formula, space group, case, expt., method, remark, result
cubic indium phosphide, F-43m, -, "band gap = 1.34 eV (zincblende, 300 K, direct)", GW (G0W0@LDA), -, calculated bandgap 1.0 eV
Zr4AlSiC2, Pm, at 20 GPa, -, PBEsol, -, cell volume per atom 14 Å3/atom
willemite-II silicon nitride, -, under uniaxial strain of -1.5% in the [111] direction, unstrained Si3N4 (phase not stated): density = 3.2 g/cm³ (fiber), PBEsol, -, a 6.436 Å; ρ 3.495 g/cm3; mean nearest-neighbor separation 1.739 Å; shortest N–neighbor distance in the first coordination shell 1.737 Å; maximum distance from N to its first-shell neighbors 1.749 Å; mean strain normal to the load axis 0.280 %
ordered Ge0.0625Si0.9375, P3m1, sheared by +2.4% between the [0001] and [11-20] axes, -, PBEsol, -, mean nearest-neighbor separation 2.349 Å; shortest Ge–neighbor distance in the first coordination shell 2.364 Å; maximum distance from Ge to its first-shell neighbors 2.408 Å
IPZn2, P3m1, -, -, PBE, -, formation energy from the elements -0.4 eV per atom
lithium scandate, I41/amd, -, -, r2SCAN0, -, calculated smallest valence-to-conduction band gap at the same k-point 6.932 eV
C6Si5Sn, P3m1, -, -, r2SCAN, -, cell volume per atom 11 Å3/atom
magnesium beryllium oxide MgBeO2, P3m1, under uniaxial strain of +1% in the [1-100] direction, -, PBEsol, without LO-TO splitting, highest phonon wavenumber at q = 0 (without LO–TO splitting) 842 cm^-1
Ca2TiTaO6, P4/mmm, on the lattice of Sr2TiTaO6, -, PBE, -, average DOS within approximately ±0.2 eV of the Fermi level 0.226 states/eV per atom
Ga3Al2P2Sb3, Cm, -, -, PET-OMat-S (machine-learned potential), -, cell volume per atom 26 Å3/atom
SrRuO3, I4/mcm, +1.5% biaxial strain in the (001) plane, unstrained SrRuO3 (Pnma): volume = 12.08 Å³/atom (diffraction), PBEsol, -, cell volume per atom 12 Å3/atom
hafnium tungsten sulfide HfWS8, P422, -, -, revTPSS, doubtful: it includes the strain energy of another functional's geometry, formation energy from the elements -0.5 eV per atom
TiTa3Co8 intermetallic, P3m1, -, -, MACE-MPA-0 (machine-learned potential), without LO-TO splitting, highest phonon wavenumber at q = 0 (without LO–TO splitting) 327 cm^-1
zirconium copper silicide ZrCuSi2, P4/nmm, "(001) biaxial strain, ε = -1%", -, PW91, -, average DOS within approximately ±0.2 eV of the Fermi level 0.375 states/eV per atom
SnSi3O8, C2, -2.4% biaxial strain in the (001) plane, -, MACE-MPA-0 (machine-learned potential), -, cell volume per atom 16 Å3/atom
WCu intermetallic, Pm-3m, -, -, PBE, -, average DOS within approximately ±0.2 eV of the Fermi level 1.064 states/eV per atom; mean Fermi velocity ⟨vF⟩ 4.014 10⁵ m/s
chromium iron boride CrFeB2, Pmc21, -, -, r2SCAN, -, average DOS within approximately ±0.2 eV of the Fermi level 0.323 states/eV per atom; spin polarisation near the Fermi level 22.77 %; maximum local spin moment 2.164 μB
hafnium niobium carbide HfNb4C5, R-3m, -, -, PBE, doubtful, average DOS within approximately ±0.2 eV of the Fermi level 0.276 states/eV per atom
magnesium zinc cadmium selenide Mg3Zn2CdSe6, P31m, -, -, PBEsol, -, hole effective mass (harmonic mean over directions) 0.328 m_e; Hill shear modulus 17.57 GPa; Young's modulus (Voigt–Reuss–Hill average) 47.49 GPa; c11 78.94 GPa; c12 44.09 GPa
fluorite-type SnO2, Fm-3m, on the lattice of ZrO2, "unstrained SnO2 (rutile, P42/mnm): highest zone-centre phonon = 779.2 cm⁻¹ (powder, Raman)", PBEsol, without LO-TO splitting, highest phonon wavenumber at q = 0 (without LO–TO splitting) 527 cm^-1
InScN2, P3m1, -, -, PBE0, -, calculated bandgap 3.2 eV
HfZrN2, P-6m2, -1.5% biaxial strain in the (0001) plane, -, PBE, -, a 3.125 Å; unit-cell parameter c 16.54 Å; ρ 10.60 g/cm3; mean nearest-neighbor separation 2.263 Å; shortest Zr–neighbor distance in the first coordination shell 2.271 Å; maximum distance from Zr to its first-shell neighbors 2.289 Å
magnesium cadmium oxide Mg5CdO6, Cm, -, -, PBEsol, -, "ρ 3.866 g/cm3; mean nearest-neighbor separation 2.034 Å; a 10.60 Å; unit cell dimension b 3.545 Å; unit-cell parameter c 7.547 Å; ∠(a, c) of the conventional cell 90.84 deg"
Pb2TeS, P4/mmm, -, -, rev-vdW-DF2, -, c44 14.99 GPa; Poisson's ratio (Hill) 0.250; longitudinal acoustic velocity (polycrystalline average) 3.252 km/s; polycrystalline transverse sound velocity 1.877 km/s; elastic Debye temperature θD 194.9 K